According to HSE, BeCu2GeS4 in I-4 has an a of 5.244 angstrom, a lattice parameter c of 10.06 angstrom, a crystal density of 4.045 g/cm3, a mean nearest-neighbour (NN) spacing of 2.177 angstrom, a minimum first-shell coordination distance d_min of Be of 2.111 angstrom and a largest Be–ligand distance in the first coordination shell of 2.111 angstrom.

At the GGA-PBEsol level, Cr2PdTe6 in P-31m, #162 shows an a of 6.669 angstrom, a lattice parameter c of 5.673 angstrom, a crystal density of 7.417 g/cm3, a mean nearest-neighbour (NN) spacing of 2.659 angstrom, a minimum first-shell coordination distance d_min of Te of 2.652 angstrom and a largest Te–ligand distance in the first coordination shell of 2.708 angstrom.

According to r²SCAN, V4CuNi3 in Fmm2 has an a of 4.949 angstrom, a unit-cell parameter b of 8.351 angstrom, a lattice parameter c of 9.141 angstrom, a crystal density of 7.795 g/cm3, a mean nearest-neighbour (NN) spacing of 2.469 angstrom and a minimum first-shell coordination distance d_min of Cu of 2.475 angstrom.

At the r²SCAN level, InGaF6 in R-3, #148 shows an a of 5.075 angstrom, a lattice parameter c of 13.89 angstrom and a crystal density of 4.798 g/cm3.

At the HSE level, indium oxide in Cmc21, #36 ((001) in-plane biaxial strain of +3%) shows an a of 11.51 angstrom, a unit-cell parameter b of 6.432 angstrom, a lattice parameter c of 5.472 angstrom, a crystal density of 4.553 g/cm3, a mean nearest-neighbour (NN) spacing of 2.012 angstrom and a minimum first-shell coordination distance d_min of O of 1.979 angstrom. In experiments on unstrained In2O3 (D5_3, Ia-3), the density is 7.179 g/cm³.

At the r²SCAN+D3(BJ) level, ZrNiAs in Cmcm (-0.8% biaxial strain in the (001) plane) shows an a of 3.585 angstrom, a unit-cell parameter b of 13.90 angstrom, a lattice parameter c of 3.977 angstrom, a crystal density of 7.532 g/cm3, a mean nearest-neighbour (NN) spacing of 2.376 angstrom and a minimum first-shell coordination distance d_min of As of 2.212 angstrom.

According to r²SCAN+D3(BJ), ScInSeTe2 in R-3m, #166 (R-3m ordering, 0% unlike pairs) has an a of 4.063 angstrom, a lattice parameter c of 59.79 angstrom, a crystal density of 5.758 g/cm3 and a mean nearest-neighbour (NN) spacing of 2.851 angstrom.

At the HSE level, aluminum tetraoxycarbide in Cmc21, #36 (-1% uniaxial strain parallel to [100]) shows an a of 5.676 angstrom, a unit-cell parameter b of 8.587 angstrom, a lattice parameter c of 9.122 angstrom, a crystal density of 2.748 g/cm3, a mean nearest-neighbour (NN) spacing of 1.797 angstrom and a minimum first-shell coordination distance d_min of C of 1.892 angstrom. As measured, Al4CO4 (Cmc21) has a = 5.76, b = 8.537, c = 9.121 Å (diffraction, on the paper's own axes).

At the GGA-PBEsol level, Zr2CrMnCo2 in Cmcm, #63 (remark: doubtful) shows an a of 5.005 angstrom, a unit-cell parameter b of 8.484 angstrom, a lattice parameter c of 7.784 angstrom, a crystal density of 8.184 g/cm3, a mean nearest-neighbour (NN) spacing of 2.539 angstrom and a minimum first-shell coordination distance d_min of Cr of 2.380 angstrom.

According to r²SCAN+D3(BJ), HfTaTeSSe2 in C2/m, #12 ((010) in-plane biaxial strain of +1.6%) has an a of 12.77 angstrom, a unit-cell parameter b of 7.192 angstrom, a lattice parameter c of 9.052 angstrom, a crystal density of 7.424 g/cm3, a mean nearest-neighbour (NN) spacing of 2.603 angstrom and a minimum first-shell coordination distance d_min of Te of 2.804 angstrom.

At the HSE06+D3 level, HfSnS4 in C2/m (+3% biaxial strain in the (100) plane) shows an a of 13.50 angstrom, a unit-cell parameter b of 3.731 angstrom, a lattice parameter c of 6.541 angstrom, a crystal density of 4.850 g/cm3, a mean nearest-neighbour (NN) spacing of 2.559 angstrom and a minimum first-shell coordination distance d_min of Sn of 2.565 angstrom.

At the r²SCAN level, GaAl4AsSb4 in Imm2 shows an a of 4.306 angstrom, a unit-cell parameter b of 21.51 angstrom, a lattice parameter c of 6.063 angstrom, a crystal density of 4.375 g/cm3 and a mean nearest-neighbour (NN) spacing of 2.590 angstrom.